Simulation summary

Calculations on trigonal PbZnSeTe (P3m1, No. 156) with DFT (LDA) yield an electron effective mass of 0.31 m0.
Calculations on alpha-moly disilicide with PET-MAD-S 1.6 (machine-learned potential) (remark: without LO-TO splitting) yield a highest phonon wavenumber at q = 0 (without LO–TO splitting) of 424 cm⁻¹. In experiments on it, the highest zone-centre phonon is 440 cm⁻¹ (Raman scattering).
With rigid-ion Morse (force field), we obtain for orthorhombic Ba2ZrTiO6 (Pmm2, No. 25) (-0.5% (010) biaxial strain) (remark: doubtful) an E_strained − E_unstrained of 0.725 meV atom⁻¹ and an avg. in-plane stress (+ = tension) of -1.701 GPa.
Calculations on tetragonal tungsten digermanide (WGe2) (I4/mmm, No. 139) with DFT-PBEsol yield a cell volume per atom of 15 Å^3/atom.